First-principles data

HSE run on InTiAl₂Sb₄ [I-4, No. 82] finished: heat of formation = -0.18 eV/atom
r²SCAN run on Li₂BaSnTe₂Se₂ [Fmm2, No. 42] finished: frequency of the lowest Γ-point optical mode (negative values denote imaginary frequencies) = 52.28 1/cm, direction-averaged optical dielectric constant = 5.890, n∞ (orientational average) = 2.427
GGA-PBEsol run on zinc-blende CdS [F-43m, No. 216], +0.8% uniaxial strain along [111] finished: mean atomic volume = 24.8 Å³ per atom; vs experiment: unstrained CdS (F-43m): volume = 24.81 Å³/atom (diffraction)
r²SCAN run on MgCdS₂ [R3m, No. 160], at 3 GPa finished: frequency of the lowest Γ-point optical mode (negative values denote imaginary frequencies) = 59.18 1/cm, lattice thermal conductivity (κxx + κyy + κzz)/3 at 300 K = 10.59 W m⁻¹ K⁻¹, κL perpendicular to c at 300 K = 12.03 W m⁻¹ K⁻¹, c-axis κ_lat at 300 K = 7.718 W m⁻¹ K⁻¹, isotopically pure lattice thermal conductivity κ_pure at 300 K, averaged over x, y and z = 10.92 W m⁻¹ K⁻¹